Simulation summary

Calculations on YZrIn (P63/mmc) with DFT-PBEsol yield an average volume per atom of 24.3 Å³ per atom.
With DFT-HSE06, we obtain for MgZn3O4 (R-3m) (at 2 GPa) a theoretical Eg (direct) of 3.477 eV. Experimentally, Mg0.25Zn0.75O (alloy, wurtzite, P63mc) has a band gap of 3.8 eV (film, 300 K, optical absorption).
With DFT (LDA), we obtain for MoGe2 (Fddd) a density of states within about 0.2 eV of the Fermi energy of 0.158 states/eV per atom.
Calculations on Mn4Fe3Ni (P4/mmm) with DFT-r2SCAN yield a maximum local spin moment of 3.543 Bohr magnetons.
Calculations on In2Al2P3Sb (R3m) (-1% biaxial strain in the (11-20) plane) with rMGGAC (remark: doubtful: the run may have ended in a false, metastable or unconverged electronic or spin state) yield a theoretical Eg (direct) of 1.554 eV.
Calculations on LuScCu2O2S2 (P4mm) with DFT-HSE06 yield an average volume per atom of 14.3 Å³ per atom.
With SevenNet-l3i5 (machine-learned potential), we obtain for Ba2TiMnSe6 (P-3m1) (remark: not the ground state) an average volume per atom of 26.1 Å³ per atom.
Calculations on CsRbZnTe (F-43m) with PBEsol+D3(BJ) yield a B0 of 17 GPa.
With AM05, we obtain for Fe2Pd4CuPt (Cmmm) (at 12 GPa) a density of states within about 0.2 eV of the Fermi energy of 0.699 states/eV per atom, a spin polarisation near the Fermi level of -36.90 % and a maximum local spin moment of 3.136 Bohr magnetons.
With DFT-r2SCAN, we obtain for wurtzite GaN (P63mc) (+3% biaxial strain in the (10-10) plane) an average volume per atom of 11.9 Å³ per atom. In the lab, unstrained GaN (P63mc) shows a volume of 11.52 Å³/atom (diffraction).
Calculations on delafossite AgAlO2 (R-3m) with PET-OMat-S (machine-learned potential) yield an average volume per atom of 11.4 Å³ per atom. Experiment gives AgAlO2 (P63/mmc) a volume of 11.09 Å³/atom (diffraction).
Calculations on VCo2Zn (Fm-3m) with DFT-r2SCAN yield a density of states within about 0.2 eV of the Fermi energy of 0.528 states/eV per atom, a Fermi-surface average of vF of 2.724 10⁵ m/s, a spin polarisation near the Fermi level of 60.45 % and a maximum local spin moment of 0.897 Bohr magnetons.
With SCAN, we obtain for Cs2H2FCl3 (Fmm2) (+1.2% uniaxial strain along [100]) a theoretical Eg (direct) of 5.386 eV.
Calculations on Na2Li2TiO4 (C2/m) with PET-OMat-S (machine-learned potential) (remark: without LO-TO splitting) yield a highest-frequency Γ mode without LO–TO splitting of 629 cm⁻¹.
Calculations on SnGeSi4 (P3m1) with r2SCAN+rVV10 yield a formation enthalpy of 0.11 eV atom⁻¹.
With DFT-PBEsol, we obtain for Y2O2Te (I4/mmm) an average volume per atom of 18.6 Å³ per atom.
With DFT (LDA), we obtain for LaCdAsO (P4/nmm) (on the lattice of LaZnAsO) a theoretical Eg (direct) of 1.136 eV.
Calculations on CsLiZnTe2 (I-4m2) with PET-OMAD-S (machine-learned potential) yield a wavenumber of the lowest-lying optical phonon at the Brillouin zone centre (negative if imaginary) of 54.42 cm⁻¹.
Calculations on Ba3SrAsSbBr2 (Pm) with DFT-PBEsol (remark: doubtful) yield an electron band mass of 0.40 m_0.
With MACE-MPA-0+D3(BJ) (machine-learned potential), we obtain for TiSiO4 (Pmc21) an average volume per atom of 12.8 Å³ per atom.
Calculations on AlLaZnIn2 (I-4m2) with DFT-HSE06 yield a theoretical band gap Eg of 0.00 eV.
Calculations on CdZnO2 (C222) with DFT-r2SCAN yield a wavenumber of the lowest-lying optical phonon at the Brillouin zone centre (negative if imaginary) of 73.11 cm⁻¹.
With r2SCAN+SOC, we obtain for CoPt2Ni (P4/mmm) a density of states within about 0.2 eV of the Fermi energy of 0.934 states/eV per atom, a maximum local spin moment of 2.217 Bohr magnetons and a largest magnitude of the atomic orbital moment μL of 0.091 Bohr magnetons.
Calculations on cubic perovskite CsHgF3 (Pm-3m) (-3.6% biaxial strain in the (111) plane, other dimensions held) with DFT (LDA) yield an E_strained − E_unstrained of 26.97 meV atom⁻¹ and an average in-plane stress (σxx + σyy)/2 (tensile > 0) of -6.585 GPa.